formula	space group	case	functional	remark	net magnetization [Bohr magnetons per atom]	observed
AlTiNa$_2$Te$_4$	No. 164	1/1 SL	vdW-DF2	-	0.12	-
Zn$_3$NiCe$_2$	No. 25	-	DFT (PBEsol)	-	0.08	-
GaCo$_2$Fe	No. 225	-	SCAN	-	1.27	net moment 1.26 μB/atom
InTiMg$_4$	No. 38	-	r2SCAN meta-GGA	-	0.37	-
RuFeSrBaO$_6$	No. 166	2/2 SL	OFR2	-	0.72	-
RuCoFeCr	No. 119	3/3 SL	r2SCAN meta-GGA	doubtful	0.64	-
Mo$_2$VTiSe$_4$Te$_4$	No. 156	1/1 SL	r2SCAN+rVV10	-	0.09	-
CdCoNiIn	F-43m	-	r2SCAN meta-GGA	not the ground state	0.38	-
MnFe	Pm-3m	-	DFT (PBEsol)	-	1.52	-
VFe2Si	F-43m	-	r2SCAN meta-GGA	doubtful	0.65	-
Fe2CoNi2Ir7	Cmmm	1 + 1 superlattice	r2SCAN meta-GGA	-	0.77	-
Pt$_4$Fe$_2$WMo	No. 123	2/2 SL	DFT-LDA	-	0.79	-
NbTaCo3Ir	R3m	-	HSE06 hybrid DFT	-	1.08	-
FeCl2	-	sheet, two layers, parallel, Cl over Fe	r2SCAN+rVV10	-	1.33	-
RuFeSr$_2$O$_6$	No. 225	-	LAK	-	0.80	-
SrEuCa2Mg2P2As2	Cm	1 + 1 superlattice	r2SCAN meta-GGA	-	0.70	-
FeRuPt	I4mm	-	v2-sregTM	not the ground state	0.62	-
Pt$_3$Fe$_3$Ti$_2$	No. 47	-	r2SCAN meta-GGA	doubtful	0.71	-
Zn$_2$GdSiGe	No. 123	1/1 SL	BEEF-vdW	-	1.39	-
ZrMnCoPb	F-43m	-	r2SCAN+rVV10	not the ground state; doubtful: the cells may be in different spin or electronic states, so their differences needn't come from the stated change	1.13	-
MoSnO$_4$	No. 109	-	revTPSS	-	0.33	-
VSeS	P-3m1	4 + 4 superlattice	rev-vdW-DF2	-	0.18	-
RhCoZr$_4$	No. 123	1/1 SL	DFT-LDA	-	0.00	-
Pt$_3$Ni$_3$Mo$_2$	No. 166	1/1 SL	PBEsol+SOC	doubtful	0.24	-
CuFeSr$_2$O$_4$	No. 38	1/1 SL	r2SCAN+rVV10	-	0.54	-
CoIr$_2$Fe	No. 123	-	r2SCAN+rVV10	-	1.48	-
TiHfI$_5$Br	No. 38	2/2 SL	rev-vdW-DF2	doubtful: the k-mesh, or the interpolation on it, may be too coarse	0.06	-
HfCrC$_2$	No. 141	-	r2SCAN+rVV10	-	0.48	-
Ga$_2$Co$_3$Fe	No. 65	-	r2SCAN meta-GGA	-	0.97	-
CoNiCuAl3	Pmma	2 + 2 superlattice	r2SCAN meta-GGA	-	0.09	-
FeCoNi2	P4/mmm	-	MS1	-	1.47	-
paramontroseite VO2	Pnma	-	HSE06 hybrid DFT	-	0.33	-